Simulation summary

BaAg$_2$SnS$_4$ in I222
functional: rev-vdW-DF2
lattice constant a: 6.852 Å
lattice constant b: 7.198 Å
lattice constant c: 8.099 Å
experimental value: a = 6.854, b = 7.127, c = 8.117 Å (diffraction, on the paper's own axes)

PdH (palladium hydride) in Fm$\bar{3}$m
functional: r2SCANh
lattice constant a: 4.091 Å
experimental value: a = 4.085 Å (diffraction)

Ru2TiSi in Fm-3m
functional: LAK
lattice constant a: 6.014 Å
experimental value: a = 5.96 Å (L2_1, powder, XRD Rietveld refinement)

scheelite-type lithium gadolinium fluoride
functional: PBE0
lattice constant a: 5.229 Å
lattice constant c: 10.995 Å

spinel FeCr2S4 in Fd-3m
functional: PBE0
lattice constant a: 10.040 Å
experimental value: a = 9.966 Å (daubreeite, spinel type, 298 K, X-ray diffraction)

tetragonal AuCsBr3 perovskite
functional: rev-vdW-DF2
lattice constant a: 7.718 Å
lattice constant c: 11.335 Å
experimental value: a = 7.787 Å (tetragonal distorted perovskite, single crystal, 298 K, single-crystal X-ray diffraction)

isoferroplatinum (FePt$_3$)
functional: BLYP
lattice constant a: 3.980 Å
experimental value: a = 3.88 Å (L1_2)

NbS2Cl2 in C2/m
functional: r2SCANh
lattice constant a: 6.310 Å
lattice constant b: 11.106 Å
lattice constant c: 7.026 Å
cell angle β: 110.82 degrees
experimental value: a = 6.278, b = 11.091, c = 6.693 Å (crystal structure determination, on the paper's own axes)

NbBr$_5$ (niobium pentabromide) in P$\bar{1}$
functional: vdW-DF3-opt2
lattice constant a: 6.443 Å
lattice constant b: 7.019 Å
lattice constant c: 9.557 Å
cell angle α: 108.88 degrees
cell angle β: 90.82 degrees
cell angle γ: 116.27 degrees

HgCr$_2$Se$_4$ (mercury chromium selenide) in Fd$\bar{3}$m
functional: MS2
lattice constant a: 10.781 Å
experimental value: a = 10.743 Å (spinel)

K$_2$Si$_2$O$_5$ (potassium disilicate) in Cc
functional: revTPSS
lattice constant a: 16.730 Å
lattice constant b: 11.338 Å
lattice constant c: 10.071 Å
cell angle β: 116.66 degrees

Na$_2$Te (sodium telluride) in Fm$\bar{3}$m
functional: DFT-r2SCAN
lattice constant a: 7.279 Å
experimental value: a = 7.31 Å (fluorite, X-ray diffraction)